Computed values

Na$_{2}$La$_{2}$Mn$_{3}$O$_{10}$ (I4/mmm, tetragonal) by PBE+U -> net moment 0.5 μB/atom
NbW3CN3 (Cm), +1.5% biaxial strain in the (001) plane by PBE -> calculated band gap 0.0 eV
ordered In$_{0.5}$Ga$_{0.5}$S$_{0.5}$Se$_{0.5}$ (P$\bar{6}$m2, hexagonal), -3% uniaxial strain along [1-100], other dimensions held by PBE+D3(BJ) (remark: without LO-TO splitting) -> top optical phonon 328 cm-1
ordered Hf$_{0.5}$Zr$_{0.5}$MoN$_{2}$ (C2, monoclinic) by PET-OMat-S (machine-learned potential) -> bulk modulus 277 GPa
Fe$_{3}$CoPtNi (P4mm, tetragonal) by PBE -> density of states within about 0.2 eV of the Fermi level 0.933 states/eV per atom, spin polarisation near the Fermi level -66.42 %, largest spin moment on one atom 2.861 μB
LaZn (Pm-3m), on the lattice of YZn by PET-OMat-S (machine-learned potential) -> shear modulus (Hill average) 21.66 GPa, Young's modulus (Hill average) 59.64 GPa, elastic constant C11 87.27 GPa, elastic constant C12 77.06 GPa, elastic constant C44 50.34 GPa, Poisson's ratio (Hill average) 0.377
HfZr$_{2}$TaN$_{4}$ (P3m1, trigonal), -1% biaxial strain in the (0001) plane by PET-OMAD-S (machine-learned potential) -> volume 11 Å³/atom
SrPbZr2O6 (Pmm2), -1.6% biaxial strain in the (010) plane by MACE-MPA-0 (machine-learned potential) -> energy relative to the unstrained cell 6.214 meV/atom, mean in-plane stress, positive in tension -4.307 GPa
rock-salt YS by PBEsol -> lattice constant a 5.458 Å, density 4.942 g/cm³, mean distance to the nearest neighbour 2.729 Å; vs measured: a = 5.466 Å, density 4.83 g/cm³
InGaZnO$_{4}$ (R3m, rhombohedral), -1% biaxial strain in the (0001) plane by PBE -> hole mass (harmonic mean over directions) 1.105 m_e
ordered Sn$_{0.4375}$Ge$_{0.125}$Si$_{0.4375}$ (P3m1, trigonal), at 4 GPa by r2SCAN -> calculated band gap 0.0 eV
ordered Sc$_{0.6}$Ga$_{0.4}$N (C2/m, monoclinic), -2.25% biaxial strain in the (001) plane, other dimensions held by WC (remark: doubtful) -> mean electron mass 0.40 m_e